Simulation summary

Within PBE+D3(BJ), 2H-tin disulfide [P-3m1] (under biaxial strain of +0.5% in the (0001) plane) is found to have a polycrystalline shear modulus in the Voigt-Reuss-Hill approximation of 23.21 GPa, an E_Hill of 57.21 GPa, a C11 of 122.8 GPa, a C12 of 31.70 GPa and a C13 of 14.41 GPa.
Within optB88-vdW, Cs2SnI6 [Fm-3m] is found to have a polycrystalline shear modulus in the Voigt-Reuss-Hill approximation of 6.15 GPa, an E_Hill of 16.04 GPa, a C11 of 18.01 GPa, a C12 of 11.34 GPa, a C44 of 9.27 GPa and a Poisson's ratio (Voigt–Reuss–Hill average) of 0.303.
Within PET-OMAD-S (machine-learned potential), CsCl-type YAg is found to have a polycrystalline shear modulus in the Voigt-Reuss-Hill approximation of 27.64 GPa, an E_Hill of 73.00 GPa, a C11 of 92.88 GPa, a C12 of 55.19 GPa, a C44 of 35.73 GPa and a Poisson's ratio (Voigt–Reuss–Hill average) of 0.320. Measurements on it find a C11 of 102.4 GPa (300 K, experiment quoted from Morris et al. 2004), a C12 of 54 GPa (300 K, experiment quoted from Morris et al. 2004) and a C44 of 37.2 GPa (300 K, experiment quoted from Morris et al. 2004).
Within r2SCAN meta-GGA, C1 Mo1 Ti1 [P3m1] (remark: doubtful: the cell is unstable against strain in DFT) is found to have a polycrystalline shear modulus in the Voigt-Reuss-Hill approximation of 66.66 GPa, an E_Hill of 182.5 GPa, a C11 of 419.1 GPa, a C12 of 165.7 GPa, a C13 of 118.4 GPa and a C33 of 438.9 GPa.
Within PET-OMAD-S (machine-learned potential), WC-type tantalum carbide is found to have a polycrystalline shear modulus in the Voigt-Reuss-Hill approximation of 128.7 GPa, an E_Hill of 333.3 GPa, a C11 of 434.7 GPa, a C12 of 149.7 GPa, a C13 of 172.7 GPa and a C33 of 616.6 GPa. As measured, TaC (B1, Fm-3m) has a shear modulus of 220 GPa (300 K). As measured, TaC (Fm-3m) has a Young's modulus of 579 GPa.
HfPtSi [F-43m] (-0.75% biaxial strain in the (111) plane) was studied in DFT (PBEsol), where its polycrystalline shear modulus in the Voigt-Reuss-Hill approximation equals 71.30 GPa, its E_Hill equals 189.1 GPa, its E(ε) − E(0) equals 2.260 meV per atom, its half-trace of the in-plane stress tensor (compression negative) equals -2.318 GPa and its Poisson's ratio (Voigt–Reuss–Hill average) equals 0.326.
La4 P1 Sb3 [Pm-3m] was studied in DFT (PBEsol), where its polycrystalline shear modulus in the Voigt-Reuss-Hill approximation equals 33.78 GPa, its E_Hill equals 85.68 GPa, its highest zone-center phonon frequency of the computed cell equals 153.9 1/cm, its mixing energy relative to LaP and LaSb in the Fm-3m structure equals 64.50 meV per atom, its Poisson's ratio (Voigt–Reuss–Hill average) equals 0.268 and its longitudinal wave velocity of the polycrystalline aggregate equals 4.151 km s⁻¹.
Within EAM (force field), Mo1 W3 [P4/mmm] is found to have a polycrystalline shear modulus in the Voigt-Reuss-Hill approximation of 148.7 GPa, an E_Hill of 381.7 GPa, a C11 of 493.4 GPa, a C12 of 199.5 GPa, a C13 of 192.7 GPa and a C33 of 490.6 GPa.
calcite-type scandium borate was studied in PET-OMAD-S (machine-learned potential), where its polycrystalline shear modulus in the Voigt-Reuss-Hill approximation equals 77.18 GPa, its E_Hill equals 200.6 GPa, its C11 equals 328.0 GPa, its C12 equals 130.6 GPa, its C13 equals 110.2 GPa and its C33 equals 196.8 GPa.
periclase (magnesium oxide) was studied in DFT (PBEsol), where its polycrystalline shear modulus in the Voigt-Reuss-Hill approximation equals 126.3 GPa, its E_Hill equals 299.4 GPa, its C11 equals 295.4 GPa, its C12 equals 89.96 GPa and its C44 equals 145.0 GPa. As measured, it has a shear modulus of 130.8 GPa (periclase, 298 K), a Young's modulus of 310 GPa (NaCl type, polycrystal), a C11 of 289 GPa (single crystal, 293 K), a C12 of 92 GPa (cubic, single crystal, 298 K) and a C44 of 155 GPa (rocksalt (cubic periclase), single crystal, 300 K, Brillouin light scattering).
Within PET-OMAD-S (machine-learned potential), Br1 Cl3 H4 Sr4 [I4mm] is found to have a polycrystalline shear modulus in the Voigt-Reuss-Hill approximation of 24.26 GPa, an E_Hill of 60.66 GPa, a highest zone-center phonon frequency of the computed cell of 965.7 1/cm, a mixing energy relative to SrHCl and SrHBr in the P4/nmm structure of 5.549 meV per atom, a Poisson's ratio (Voigt–Reuss–Hill average) of 0.250 and a longitudinal wave velocity of the polycrystalline aggregate of 4.335 km s⁻¹.
Br1 Ca2 P1 [R-3m] was studied in PET-OMat-S (machine-learned potential), where its polycrystalline shear modulus in the Voigt-Reuss-Hill approximation equals 20.68 GPa, its E_Hill equals 51.46 GPa, its C11 equals 71.93 GPa, its C12 equals 20.95 GPa, its C13 equals 16.63 GPa and its C33 equals 53.53 GPa.